Calculated properties

GLLB-SC run on HfZrMo4O16 (C2), at 10 GPa finished: hole effective mass (harmonic mean over directions) = 2.224 mₑ
r2SCAN run on Bi12HfO20 (I23) finished: hole effective mass (harmonic mean over directions) = 0.936 mₑ
PET-OMAD-S (machine-learned potential) run on Cu₄AgRu₂ (R3m), +2.25% biaxial strain in the (0001) plane finished: atomic volume = 13 A^3/atom
PET-MAD-S 1.6 (machine-learned potential) run on Pd6BiTe2 (I4mm) finished: lowest Γ-point phonon frequency excluding acoustic modes (imaginary reported as negative) = 41.01 cm^-1
PBEsol run on Ga₅MnFe₄ (P4/mmm) finished: ΔHf = -0.1 eV/atom
HSE12 run on Ba2MgSb2 (P-3m1) (remark: doubtful: the k-points may have missed a band edge, or a crossing of bands) finished: calculated band gap = 0.2 eV
r2SCAN run on MgCdZn4O6 (P3), +3% biaxial strain in the (0001) plane finished: atomic volume = 13 A^3/atom
r2SCAN run on Mg₂HgS₂Te (P3m1), +1% uniaxial strain along [0001], other dimensions held finished: average nearest-neighbour interatomic distance = 2.539 Å, shortest Te–neighbor distance in the first coordination shell = 2.716 Å, d_max from Te to its first coordination shell = 2.856 Å
LDA run on NaNbO3 (P4mm) finished: atomic volume = 12 A^3/atom [measured: NaNbO3 (Pbcm): volume = 11.92 Å³/atom (diffraction)]
PBEsol run on IrNa₂F₆ (P-31m), -0.5% biaxial strain in the (0001) plane finished: magnetization M = 0.1 μ_B/atom
N12 run on CaNaP (F-43m) finished: ΔHf = -0.6 eV/atom
PBEsol run on Co₂Na₅S₄Br (I4mm) finished: magnetization M = 0.0 μ_B/atom
MACE-MPA-0 (machine-learned potential) run on Na2CdSnSe4 (I-4) (remark: doubtful: it relaxed to a cell whose proportions differ from the given one's by over 8%) finished: atomic volume = 32 A^3/atom
r2SCAN run on Ni₂CoNb₃Si₃ (P3m1), -0.5% biaxial strain in the (0001) plane finished: atomic volume = 15 A^3/atom
r2SCAN run on MgHg2Zn3Te6 (Pmm2), at 3 GPa finished: hole effective mass (harmonic mean over directions) = 0.233 mₑ
r2SCAN run on MnCuSrGe₂ (F222), F222 order (remark: not the ground state; doubtful) finished: atomic volume = 19 A^3/atom
r2SCAN run on Fe₂WV₃ (P4/mmm), on the lattice of Ta3WFe2 (remark: doubtful) finished: magnetization M = 0.2 μ_B/atom
PBEsol run on YSc4Ir5 (P4/mmm) (remark: without LO-TO splitting) finished: highest optical phonon frequency at Γ = 335 cm^-1
PET-OMAD-S (machine-learned potential) run on Al₂Ga₂B₃As₇ (R3m), +1.5% biaxial strain in the (0001) plane finished: atomic volume = 19 A^3/atom
TM run on NbCu3 (Fm-3m) finished: ΔHf = 0.1 eV/atom
PBEsol run on W₈NbMo₂ (C2/m), at 6 GPa finished: atomic volume = 15 A^3/atom
PBEsol run on NiPt₂Mg (P4/mmm), spins ferromagnetic finished: atomic volume = 14 A^3/atom
PET-OMAD-S (machine-learned potential) run on Zn₂AuLaSi (Imm2) finished: ΔHf = -0.6 eV/atom
PBEsol run on AuAgK₂S₂ (P-6m2) (remark: doubtful: the cell is unstable against strain in DFT) finished: K0 = 40 GPa
r²SCAN+rVV10 run on TaTe₂ (Fmm2) finished: electronic DOS in a window of about ±0.2 eV centered on the Fermi energy = 0.844 states/eV per atom, mean Fermi speed = 2.849 10⁵ m/s
MS-B86bl run on delafossite CoPtO₂ finished: calculated band gap = 0.0 eV [measured: band gap = 0 eV (delafossite 3R, metallic, no gap)]
r²SCAN+rVV10 run on fcc Xe (remark: doubtful) finished: hole effective mass (harmonic mean over directions) = 1.325 mₑ
TM run on VInCd₂As₄ (I-4) finished: electronic DOS in a window of about ±0.2 eV centered on the Fermi energy = 0.124 states/eV per atom
r2SCAN run on Sn₂La₂O₇ (Fd-3m), -3% uniaxial strain along [001] finished: hole effective mass (harmonic mean over directions) = 0.967 mₑ, energy relative to the unstrained structure = 8.159 meV atom⁻¹, uniaxial stress (tension positive) = -6.138 GPa
r²SCAN+D3(BJ) run on AgCuC₈As₆ (Cm) finished: mean distance between the As site and its first-shell neighbors = 1.900 Å
LDA run on δ′-Ti₂N (I4₁/amd) finished: electronic DOS in a window of about ±0.2 eV centered on the Fermi energy = 0.437 states/eV per atom
PET-OMat-S+D3(BJ) (machine-learned potential) run on Ga₅N₂P₂As (C2), C2 order finished: K0 = 101 GPa